perovskite BaS3Zr (space group #62)
functional: r2SCAN
volume: 25.1 Å³ per atom

MnNbO6Sr2 (space group #87)
functional: r²SCAN+U
volume: 12.5 Å³ per atom

CaLa17O36Sc6 (space group #1)
functional: HSE06
volume: 16.4 Å³ per atom

Au5Ge3La2 (space group #99)
functional: r2SCAN
volume: 21.3 Å³ per atom

Zr3AsTe3 (space group P3m1)
functional: r²SCAN+rVV10
volume: 25.8 Å³ per atom

CsCuPdS5 (space group P21/m)
functional: r²SCAN+rVV10
volume: 22.8 Å³ per atom

Ag16Be8OSn8Te32 (space group #8), spin polarisation off
functional: r²SCAN+rVV10
volume: 29.4 Å³ per atom

SrLaMnSbO6 (space group P21)
functional: r²SCAN+U
volume: 13.3 Å³ per atom

Bi8Ge7NiSe20 (space group #156)
functional: r²SCAN+rVV10
volume: 25.7 Å³ per atom

C5Hf4U (space group #166)
functional: r2SCAN
volume: 13.1 Å³ per atom

Heusler GaNi2Sc
functional: r²SCAN+rVV10
volume: 13.3 Å³ per atom
lab value: volume 13.67 Å³/atom (diffraction)

Ni5Pr (space group #191)
functional: r2SCAN
volume: 13.9 Å³ per atom
lab value: volume 14.17 Å³/atom (diffraction)

fluorite-type AuGa2
functional: r2SCAN
volume: 18.9 Å³ per atom
lab value: volume 18.57 Å³/atom (diffraction)

Ag3Hf20PbSn12 (space group #162)
functional: r2SCAN
volume: 21.1 Å³ per atom

BaP2Si (space group #122)
functional: r²SCAN+rVV10
volume: 24.4 Å³ per atom

β-Li3O4Ta
functional: HSE06
volume: 9.3 Å³ per atom
lab value: volume 9.39 Å³/atom (diffraction)

C3Hf8N5 (space group #139)
functional: r2SCAN
volume: 11.9 Å³ per atom

AsGe23N24V72 (space group #42)
functional: r2SCAN
volume: 11.8 Å³ per atom

Li4MgAl (space group P3m1)
functional: r²SCAN+rVV10
volume: 18.4 Å³ per atom

H64SiSn15 (space group #1)
functional: rev-vdW-DF2
volume: 16.1 Å³ per atom

chalcopyrite CdP2Sn
functional: r2SCAN
volume: 25.5 Å³ per atom

GeO5Ra3 (space group #140)
functional: r2SCAN
volume: 18.8 Å³ per atom

Ba2CuGa (space group #160)
functional: r²SCAN+rVV10
volume: 37.9 Å³ per atom

CoMn3Si (space group #198)
functional: r2SCAN
volume: 12.4 Å³ per atom